DFT results

When rutile TiO2 (No. 136) (+3% biaxial strain in the (110) plane) is calculated with vdW-DF2, the volume per atom is 11.7 Å3/atom. As measured, unstrained TiO2 (P42/mnm) has a volume of 10.39 Å³/atom (300 K, diffraction).

When Au2I3 (gold iodide) (No. 167) (at 8 GPa) is calculated with MACE-MPA-0 (machine-learned potential), the volume per atom is 27.5 Å3/atom.